When 2H-SiC (started as wurtzite) is calculated with DFT (LDA), the ρ_calc is 3.257 g/cm^3, the average nearest-neighbor distance is 1.876 Å, the lattice parameter a is 3.064 Å, the unit-cell parameter c is 5.029 Å and the shortest Si nearest-neighbor distance is 1.876 Å. Measurements on SiC (P63mc) find a density of 3.2 g/cm³ (2H wurtzite, single crystal, X-ray density, X-ray diffraction) and a = 3.076, c = 5.048 Å (2H).
We ran DFT-PBE on trigonal Ga3Al3N5Sb in P3m1 and found that its ρ_calc is 4.838 g/cm^3, its average nearest-neighbor distance is 1.994 Å, its lattice parameter a is 3.170 Å, its unit-cell parameter c is 19.01 Å and its average nearest-neighbor distance at the 4-coordinate N site is 1.941 Å.
We ran PBE+D3(BJ) on hexagonal TaAsCl in P-6m2 (P-6m2 order with 0% unlike pairs) and found that its ρ_calc is 8.691 g/cm^3, its average nearest-neighbor distance is 2.577 Å, its lattice parameter a is 3.233 Å and its unit-cell parameter c is 24.59 Å.
When tetragonal LaAuAl3 in I4mm is calculated with DFT-PBE, the ρ_calc is 6.576 g/cm^3, the average nearest-neighbor distance is 2.688 Å, the lattice parameter a is 4.380 Å, the unit-cell parameter c is 10.97 Å and the average nearest-neighbor distance at the 5-coordinate Au site is 2.563 Å. Measurements on it find a = 4.366 Å (295 K).
We ran DFT-PBEsol on cubic Y6ZnGaC2 in Fm-3m and found that its ρ_calc is 5.154 g/cm^3, its average nearest-neighbor distance is 2.606 Å, its lattice parameter a is 9.628 Å and its average nearest-neighbor distance at the 12-coordinate Zn site is 3.404 Å.
We ran DFT-PBE on NbSi5C3Ge3 in P3m1 and found that its ρ_calc is 4.188 g/cm^3, its average nearest-neighbor distance is 2.075 Å, its lattice parameter a is 3.480 Å, its unit-cell parameter c is 18.41 Å and its average nearest-neighbor distance at the 3-coordinate Nb site is 2.120 Å.
When hexagonal ZrReSi in P-62m is calculated with DFT-r2SCAN, the ρ_calc is 10.55 g/cm^3, the average nearest-neighbor distance is 2.592 Å, the lattice parameter a is 6.974 Å, the unit-cell parameter c is 3.425 Å and the average nearest-neighbor distance at the 12-coordinate Re site is 2.853 Å. Experimentally, it has c = 3.457 Å.
When Rb2Te in P63/mmc is calculated with DFT (LDA), the ρ_calc is 4.325 g/cm^3, the average nearest-neighbor distance is 3.538 Å, the lattice parameter a is 5.909 Å, the unit-cell parameter c is 7.580 Å and the average distance from the Rb site to its first coordination shell is 3.826 Å. In experiments on Rb2Te (phase not stated), the density is 3.62 g/cm³ (pycnometric).
We ran DFT-PBEsol on orthorhombic SnReO5 in Amm2 and found that its ρ_calc is 6.567 g/cm^3, its average nearest-neighbor distance is 1.894 Å, its lattice parameter a is 3.796 Å, its b is 3.819 Å, its unit-cell parameter c is 13.43 Å and its average nearest-neighbor distance at the 6-coordinate Re site is 1.909 Å.
We ran DFT-r2SCAN on D023 HfAl3 and found that its ρ_calc is 6.401 g/cm^3, its average nearest-neighbor distance is 2.810 Å, its lattice parameter a is 3.973 Å, its unit-cell parameter c is 17.05 Å and its average nearest-neighbor distance at the 12-coordinate Hf site is 2.880 Å. In experiments on it, the density is 6.31 g/cm³ (X-ray) and a = 3.89 Å (TiAl3 type (DO22), high-temperature form).
We ran DFT-PBE on orthorhombic VNbS4 in Pmma and found that its ρ_calc is 2.699 g/cm^3, its average nearest-neighbor distance is 2.268 Å, its lattice parameter a is 7.901 Å, its b is 4.865 Å, its unit-cell parameter c is 8.708 Å and its average distance from the S site to its first coordination shell is 2.335 Å.
When hexagonal Ta2Hf3Si in P63/mmc is calculated with DFT-PBEsol, the ρ_calc is 13.13 g/cm^3, the average nearest-neighbor distance is 2.577 Å, the lattice parameter a is 5.958 Å, the unit-cell parameter c is 7.615 Å and the average nearest-neighbor distance at the 6-coordinate Hf site is 2.842 Å.
When tetragonal BaCaIrO4 in I4mm is calculated with DFT-PBEsol, the ρ_calc is 7.475 g/cm^3, the average nearest-neighbor distance is 2.117 Å, the lattice parameter a is 3.911 Å, the unit-cell parameter c is 12.60 Å and the average nearest-neighbor distance at the 9-coordinate Ca site is 2.616 Å.
We ran DFT-PBEsol on Hf3Si3N8 in R3 and found that its ρ_calc is 7.518 g/cm^3, its average nearest-neighbor distance is 1.805 Å, its lattice parameter a is 9.154 Å, its unit-cell parameter c is 6.682 Å and its average nearest-neighbor distance at the 4-coordinate Hf site is 2.088 Å.
When Sn2Pb2Se3Te in P4/mmm is calculated with DFT-r2SCAN, the ρ_calc is 7.056 g/cm^3, the average nearest-neighbor distance is 3.097 Å, the lattice parameter a is 6.214 Å, the unit-cell parameter c is 6.194 Å and the average nearest-neighbor distance at the 6-coordinate Pb site is 3.104 Å.
We ran DFT-PBEsol on cubic Ni4TiSiO8 in F-43m (+0.8% uniaxial strain along [001]) and found that its ρ_calc is 5.375 g/cm^3, its average nearest-neighbor distance is 1.824 Å, its minimum first-shell distance around O is 1.674 Å, its maximum first-shell bond length around oxygen is 2.008 Å and its average Poisson strain is -0.267 %.
When monoclinic RuPtNi2Si4 in Pm is calculated with DFT-r2SCAN, the ρ_calc is 8.287 g/cm^3, the average nearest-neighbor distance is 2.337 Å, the lattice parameter a is 5.472 Å, the b is 3.186 Å, the unit-cell parameter c is 6.044 Å and the interaxial angle β in the conventional cell is 90.06 °.
We ran DFT-PBE on rhombohedral ZnAl in R-3m and found that its ρ_calc is 4.825 g/cm^3, its average nearest-neighbor distance is 2.818 Å, its lattice parameter a is 2.818 Å, its unit-cell parameter c is 13.87 Å and its average nearest-neighbor distance at the 12-coordinate Zn site is 2.822 Å.
When tetragonal Ca2CuNiO6 in P4/mmm is calculated with DFT-PBEsol, the ρ_calc is 4.762 g/cm^3, the average nearest-neighbor distance is 2.010 Å, the lattice parameter a is 3.720 Å, the unit-cell parameter c is 7.520 Å and the average nearest-neighbor distance at the 6-coordinate Cu site is 1.876 Å.
We ran DFT-PBEsol on tetragonal Mg2HgTe3 in I-4m2 and found that its ρ_calc is 5.178 g/cm^3, its average nearest-neighbor distance is 2.792 Å, its lattice parameter a is 4.589 Å, its unit-cell parameter c is 19.25 Å and its average nearest-neighbor distance at the 4-coordinate Mg site is 2.789 Å.
We ran DFT-PBEsol on tetragonal CdVO3 in P4mm and found that its ρ_calc is 5.877 g/cm^3, its average nearest-neighbor distance is 1.900 Å, its lattice parameter a is 3.631 Å, its unit-cell parameter c is 4.530 Å and its average nearest-neighbor distance at the 4-coordinate Cd site is 2.363 Å.
When rock-salt HfN is calculated with DFT-r2SCAN, the ρ_calc is 13.93 g/cm^3 and the lattice parameter a is 4.511 Å. Measurements on HfN (Fm-3m) find a density of 13.7 g/cm³ and a = 4.52 Å (fcc).
We ran DFT-PBE on hexagonal Li9Si4 in P63/mmc and found that its ρ_calc is 1.480 g/cm^3, its average nearest-neighbor distance is 2.531 Å, its lattice parameter a is 4.409 Å, its unit-cell parameter c is 23.30 Å and its average distance from the Si site to its first coordination shell is 2.800 Å.
When tetragonal Cs2TaNbO6 in P4/mmm is calculated with DFT (LDA), the ρ_calc is 7.864 g/cm^3, the average nearest-neighbor distance is 2.198 Å, the lattice parameter a is 4.064 Å, the unit-cell parameter c is 8.128 Å and the average nearest-neighbor distance at the 12-coordinate Cs site is 2.874 Å.